[PBEsol] PtCu [I41/amd] (remark: doubtful): c-axis Drude plasma frequency = 4.610 eV
[PBEsol] TaNbC [P3m1], 1 + 1 superlattice: c-axis Drude plasma frequency = 3.170 eV, ρ × λ (directional average) = 26.16 10⁻¹⁶ Ω m², basal-plane ρλ = 27.00 10⁻¹⁶ Ω m², ρ_0 × λ (∥ c) = 24.64 10⁻¹⁶ Ω m², Poisson's ratio (Hill) = 0.288, v_L (polycrystal) = 6.041 km s⁻¹
[PBEsol] α-ditantalum carbide [P-3m1], at 9 GPa (remark: doubtful): c-axis Drude plasma frequency = 3.909 eV
[PBEsol] NbTiB [P3m1] (remark: doubtful): c-axis Drude plasma frequency = 2.396 eV
[PBEsol] VTaCN [P3m1], in the TaNbCN lattice: c-axis Drude plasma frequency = 4.514 eV, ρ × λ (directional average) = 11.46 10⁻¹⁶ Ω m², basal-plane ρλ = 14.66 10⁻¹⁶ Ω m², ρ_0 × λ (∥ c) = 7.979 10⁻¹⁶ Ω m²
[PBE] wolfram [Im-3m], -2% equibiaxial strain in (001): c-axis Drude plasma frequency = 7.967 eV, ρ × λ (directional average) = 7.494 10⁻¹⁶ Ω m², basal-plane ρλ = 7.479 10⁻¹⁶ Ω m², ρ_0 × λ (∥ c) = 7.525 10⁻¹⁶ Ω m²; vs experimental value: W (Im-3m): product of resistivity and mean free path = 10.1 10⁻¹⁶ Ω m² (film, by Fuchs' model, Fuchs-Sondheimer fit of resistivity against thickness); unstrained W (Im-3m): plasma energy = 6.2 eV (295 K, Drude fit)
[r2SCAN] NbTi2CN2 [I4/mmm] (remark: doubtful): c-axis Drude plasma frequency = 3.977 eV
[PBE] hexagonal titanium diboride, +2% equibiaxial strain in (0001) (remark: doubtful): c-axis Drude plasma frequency = 3.152 eV